{"formula": "BiCoAsO6", "sg": "P312", "xc": "r²SCAN+U", "average volume per atom [Å^3/atom]": 11.5}
{"formula": "Li2EuBe2Si2", "sg": "R-3m", "xc": "r²SCAN+rVV10", "G-modulus [GPa]": 55.8, "Young's modulus E [GPa]": 126}
{"formula": "BiSI", "sg": "P3m1", "observed": "BiSI (Pnma): volume 29.62 Å³/atom (diffraction)", "xc": "rev-vdW-DF2", "average volume per atom [Å^3/atom]": 32.7}
{"formula": "TiS2", "sg": "Ibam", "observed": "TiS2 (hexagonal, P-3m1): formation enthalpy -407.1 kJ/mol (298 K)", "xc": "r²SCAN+rVV10", "formation enthalpy [eV per atom]": -1.21}
{"formula": "BiPtOsO6", "sg": "P312", "xc": "r²SCAN", "average volume per atom [Å^3/atom]": 13.1}
{"formula": "VZn3", "sg": "Pm-3m", "xc": "GGA-PBE", "formation enthalpy [eV per atom]": -0.05}
{"formula": "VTcCl6", "sg": "P1", "xc": "r²SCAN+rVV10", "average volume per atom [Å^3/atom]": 22.1}
{"formula": "MgBe4SiP2", "sg": "R-3m", "xc": "r²SCAN", "average volume per atom [Å^3/atom]": 13.6}
{"formula": "LaYGe3", "sg": "Pmma", "xc": "r²SCAN", "net magnetization [μB per atom]": 0.00}
{"formula": "K2PdBr4", "sg": "P4/mmm", "observed": "density 3.559 g/cm³", "xc": "GGA-PBE", "volumetric mass density [g cm⁻³]": 3.32, "energy relative to competing phases [meV/atom]": -32, "cohesive energy [eV per atom]": 2.76}
{"formula": "Ba2SnTeO6", "sg": "R-3", "xc": "r²SCANh", "average volume per atom [Å^3/atom]": 14.9}
{"formula": "Na2MgF4", "sg": "Fd-3m", "xc": "r²SCAN", "net magnetization [μB per atom]": 0.00}